Simulation summary

In the lab, FePO4 (Pnma) shows a volume of 11.32 Å³/atom (diffraction). At the r2SCAN+U level, heterosite FePO$_{4}$ shows a volume per atom of 11.5 A^3/atom.
According to GGA-PBEsol, Ti3V2Sb3 (P63/mcm) has a volume per atom of 17.4 A^3/atom.
According to r2SCAN+U with independent particles and r2SCAN+U's gap, rhombohedral cobalt manganese oxide CoMnO$_{3}$ (#148) (gap: own, wavelength: 589, thickness: 500) has a polarization anisotropy of the absorption onset of 0.14 eV, a linear absorption coefficient at a wavelength of 589 nm of 11.24 per μm, a theoretical maximum solar cell efficiency for a film 500 nm thick of 30.7 % and an IPA optical dielectric constant of 7.70.
According to r²SCAN, hexagonal yttrium magnesium aluminum silicide Y$_{3}$Mg$_{3}$Al$_{2}$Si (#189) has a B$_{0}$ of 63 GPa.
According to r2SCAN+rVV10, hexagonal tantalum niobium sulfide TaNbS$_{4}$ (#187) has a net magnetic moment μ of 0.14 μB/atom.
At the r2SCAN+U level, triclinic LiCrO(SO$_{4}$) (#2) (element: Li) shows an energy above hull after full Li removal of 55 meV per atom.
According to r2SCAN+U, monoclinic cadmium iron oxide CdFeO$_{2}$ (#12) has a volume per atom of 11.7 A^3/atom.
According to r²SCAN, hexagonal Y-Co compound YCo$_{2}$ (#194) has a magnetic anisotropy field μ₀H_K calculated self-consistently with r²SCAN of 1.0 T, a hardness parameter κ from self-consistent r2SCAN calculations of 0.89, a theoretical limit of the maximum energy product (self-consistent r2SCAN) of 78 kJ/m³ and a magnetization μ_0M (r2SCAN) of 0.63 T.
According to r2SCAN+rVV10, orthorhombic Ba$_{2}$ZnGeSb (#57) has a volume per atom of 33.4 A^3/atom.
According to PBE+U, La2MgNiO6 (R-3) has a crystallographic density D$_{x}$ of 6.46 g cm⁻³.
Experimentally, PbO (phase not stated) has a density of 9.35 g/cm³. At the optB86b-vdW level, orthorhombic lead oxide PbO (#39) shows a crystallographic density D$_{x}$ of 9.77 g cm⁻³ and an energy above the lowest-energy combination of other phases of 21 meV per atom.
According to GGA-PBE, hexagonal scandium manganese gallium germanide ScMn$_{6}$Ga$_{2}$Ge$_{4}$ (#191) has a crystallographic density D$_{x}$ of 7.25 g cm⁻³, an energy above the lowest-energy combination of other phases of 23 meV per atom, a cohesive energy of the solid of 3.92 eV/atom and a D(E$_{F}$) of 0.59 per eV per atom.
According to r2SCAN+U, orthorhombic Ni$_{2}$FeOF$_{5}$ (#31) has a formation energy of -2.24 eV/atom.
According to r2SCAN+rVV10, Ca4MnSe5 (R-3m) has a net magnetic moment μ of 0.00 μB/atom.
According to r2SCAN+rVV10, LiBi3O4Cl2 (Amm2) has a theoretical E$_{gap}$ of 3.01 eV.
At the r2SCAN+U level, LiMn3O6 (P2/m) shows a theoretical min. direct gap of 1.22 eV.
At the r²SCAN level, rhombohedral lanthanum tungsten nitride LaWN$_{3}$ (#161) shows a crystallographic density D$_{x}$ of 9.34 g cm⁻³, an energy above the lowest-energy combination of other phases of -93 meV per atom and a cohesive energy of the solid of 6.47 eV/atom.
According to r²SCAN, Sc6ZnSiO2 (Fm-3m) has a crystallographic density D$_{x}$ of 4.08 g cm⁻³, a cohesive energy of the solid of 5.16 eV/atom and a D(E$_{F}$) of 0.61 per eV per atom.
At the r²SCAN level, rhombohedral KAsF$_{6}$ (#148) shows a theoretical E$_{gap}$ of 6.54 eV.
At the a learned potential, harmonic, on a structure that the potential relaxed and DFT didn't level, orthorhombic potassium manganese vanadium oxide KMnVO$_{4}$ (#29) shows a frequency of the softest zone-centre optic mode with a machine-learning interatomic potential (negative when imaginary) of 28 cm-1, a MLIP highest zone-center phonon frequency without the non-analytical correction of 910 cm-1, a lowest phonon frequency at cell-doubling wavevectors from a machine-learning potential (negative if imaginary) of 21 cm-1, a largest imaginary phonon frequency from a machine-learning potential (given as negative, 0 if none) of 0 cm-1, a phonon ω$_{max}$ (MLIP) of 920 cm-1 and a ⟨ω$_{ph}$⟩ (ML potential) of 339 cm-1.
According to r²SCAN, Ba2BiSbO6 (C2/m) has a crystallographic density D$_{x}$ of 7.41 g cm⁻³, an energy above the lowest-energy combination of other phases of -42 meV per atom and a cohesive energy of the solid of 4.83 eV/atom.
According to r²SCAN, tetragonal nickel beryllium boride Ni$_{5}$Be$_{4}$B (#123) has a crystallographic density D$_{x}$ of 6.65 g cm⁻³, an energy above the lowest-energy combination of other phases of 50 meV per atom, a cohesive energy of the solid of 4.83 eV/atom and a D(E$_{F}$) of 0.36 per eV per atom.
At the r²SCAN level, tetragonal Li-Mg-Pt compound LiMgPt$_{2}$ (#123) (spin polarisation off) shows a volume per atom of 14.5 A^3/atom.
At the r²SCAN level, orthorhombic CaGeF$_{6}$ (#33) shows a theoretical E$_{gap}$ of 7.11 eV.